Calculated properties

## LuSe4Ta (P2/c), under 0.5 GPa pressure
HSE12s results
calculated smallest direct gap: 1.204 eV

## C4H9NO2Se (P-1), on the lattice of C4H9NO2S
evGW@r2SCAN results
calculated smallest direct gap: 7.848 eV

## Ru4Si3Ge (R3)
r2SCANh results
calculated smallest direct gap: 0.730 eV

## PbN3Cl (P21/m)
evGW0@PBEsol results
calculated smallest direct gap: 4.270 eV
median energy of the optical transitions: 6.951 eV

## tetragonal hafnium(IV) oxide, uniaxial strain ∥ [110]: -0.8%
DFT-HSE06 results
calculated smallest direct gap: 6.415 eV
energy relative to the unstrained cell: 1.156 meV/atom
uniaxial stress, positive in tension: -3.951 GPa
measured: unstrained HfO2 (monoclinic, P21/c): smallest direct gap = 5.61 eV (powder, 300 K, diffuse reflectance)

## ordered Sn0.5Ge2.5N4 (F-43m), same cell size and shape as SnSi5N8
DD-PBE0 results
calculated smallest direct gap: 4.430 eV

## BFH5N (Cmc21)
DFT (LDA) results
calculated smallest direct gap: 5.694 eV

## MgMoO6Te (P21212), biaxially strained by +1% in the (001) plane
DFT-HSE06 results
calculated smallest direct gap: 4.289 eV